MgP$_{2}$ (magnesium phosphide) in Cmce, #64 by B3PW91 -> calculated bandgap energy 1.86 eV
CdCuZn$_{2}$O$_{4}$ (cadmium copper zinc oxide) in P2/m, #10, at 12 GPa by SOGGA -> density of states within about 0.2 eV of the Fermi energy 0.456 states/eV per atom
NbTaZnCa$_{3}$O$_{9}$ in P3m1, #156 by DFT-PBEsol -> mean atomic volume 12.6 Å³/atom
K2PbBr6 in I4/m by PBEsol+D3 -> conduction-band effective mass 0.30 m₀
Hf6GeAs2 in P3 by DFT-r2SCAN -> E$_{form}$ -0.79 eV/atom
Ca2LaNbO6 in P21/c, +0.5% uniaxial strain along [001] by revTPSS -> calculated direct gap E$_{g}$,dir 3.519 eV
In$_{4}$NP$_{2}$As in C2, #5 by DFT-PBEsol -> mean atomic volume 23.0 Å³/atom
IrPt5 in C2/m, at 12 GPa by HSE12 -> density of states within about 0.2 eV of the Fermi energy 0.818 states/eV per atom
Ca$_{2}$CrP$_{3}$ (calcium chromium phosphide) in P$\bar{1}$, #2, -1% biaxial strain in the (001) plane by DFT-PBEsol -> calculated bandgap energy 0.00 eV
BaPdRuGe$_{2}$ (barium palladium ruthenium germanide) in I$\bar{4}$m2, #119 by DFT-PBEsol -> density of states within about 0.2 eV of the Fermi energy 0.337 states/eV per atom
stannite-type SnHgCu$_{2}$Se$_{4}$ by DFT-r2SCAN -> mean atomic volume 24.7 Å³/atom; vs experimental value: volume = 24.25 Å³/atom (diffraction)
octahydridosilsesquioxane (Si$_{2}$O$_{3}$H$_{2}$) by G0W0+BSE -> binding energy of the lowest zero-momentum exciton 2.285 eV, strong-absorption onset (α = 10 μm⁻¹) 7.859 eV, reflectance at 589 nm 4.645 %, RI at 589 nm 1.550
Pt8Ge in I4/mmm, on the lattice of Ru8Ge by OFR2 -> calculated bandgap energy 0.00 eV
BaZn2 in C2/c by PBEsol+D3 -> density of states within about 0.4 eV of the Fermi energy 0.673 states/eV per atom
indium bismuthide in P4/nmm, #129, +1.5% biaxial strain in the (100) plane by WC -> calculated bandgap energy 0.00 eV
Ti$_{2}$TaVN$_{2}$ (titanium tantalum vanadium nitride) in P4mm, #99, -1.5% biaxial strain in the (100) plane by DFT-r2SCAN -> density of states within about 0.2 eV of the Fermi energy 0.439 states/eV per atom, energy relative to the unstrained structure 7.075 meV per atom, mean in-plane normal stress in the tension-positive convention -6.466 GPa
Y$_{2}$Co$_{2}$CAl$_{2}$ in C2/m, #12 by PET-OMat-S (machine-learned potential) -> E$_{form}$ -0.49 eV/atom
Y$_{6}$Cu$_{6}$InGe$_{2}$ (yttrium copper indium germanide) in C2/m, #12, at 10 GPa by DFT-r2SCAN -> mean atomic volume 18.2 Å³/atom
Ti$_{2}$Se (titanium selenide) in P6$_{3}$/mmc, #194 by PBEsol+DMFT -> maximum dynamically screened moment of a d shell in the paramagnetic state 0.137 μ_B, max. instantaneous d moment 1.632 μ_B, quasiparticle mass enhancement 1.219
C3H5ClN2S in P21/c by MACE-MPA-0+D3(BJ) (machine-learned potential) (remark: doubtful: it relaxed to a cell whose proportions differ from the given one's by over 8%) -> lowest zone-center optical phonon frequency (negative if imaginary) 39.22 cm⁻¹
ordered In$_{0.4}$Al$_{0.6}$P in R3m, #160, +2% biaxial strain in the (0001) plane, other dimensions held by TPSS -> directionally averaged hole effective mass (harmonic mean) 0.309 m₀
LuInPbCl$_{6}$ (lutetium indium lead chloride) in P312, #149 by SevenNet-0 (machine-learned potential) -> B$_{0}$ 17 GPa
Mg2Hg2S3Te in R3m by DFT-r2SCAN (remark: doubtful: the gap is so narrow that the bands may be crossed or inverted) -> calculated bandgap energy 0.14 eV
Al$_{2}$Bi$_{2}$Li$_{4}$Se$_{3}$S$_{5}$ in P1, #1, on the lattice of Li4Tl2Al2Se3S5 by DFT-HSE06 -> calculated bandgap energy 1.85 eV
ZrAg$_{2}$Ca$_{2}$Se$_{4}$S in Cm, #8 by BLYP -> directionally averaged hole effective mass (harmonic mean) 0.467 m₀
Ta4V5 in I4/mmm by DFT-PBEsol -> mean atomic volume 15.1 Å³/atom
Cr$_{5}$AlSi$_{4}$ (chromium aluminum silicide) in P4/mmm, #123 by PET-OMat-S (machine-learned potential) -> E$_{form}$ -0.07 eV/atom
Na$_{5}$CuN$_{2}$ (sodium copper nitride) in I4/mmm, #139, -0.5% uniaxial strain along [001] by DFT (LDA) -> mean atomic volume 21.6 Å³/atom
SnGeS$_{3}$ in P2$_{1}$/c, #14 by r2SCAN+rVV10 -> calculated direct gap E$_{g}$,dir 1.873 eV; vs experimental value: band gap = 2.23 eV
intermetallic WAl$_{5}$ in R32, #155, -2% biaxial strain in the (10-10) plane by PET-OMAD-S (machine-learned potential) -> energy relative to the unstrained structure 11.51 meV per atom, mean in-plane normal stress in the tension-positive convention -6.033 GPa
MgHfTiO5 in Cmc21, +0.8% biaxial strain in the (001) plane by HSE06+BSE -> binding energy of the lowest zero-momentum exciton 1.088 eV, first bright exciton energy E$_{X}$ 3.888 eV, n(589 nm) with excitonic effects 2.124
nitrogen dioxide in P$\bar{1}$, #2, at 1.5 GPa by HSE06+D3 -> calculated bandgap energy 4.11 eV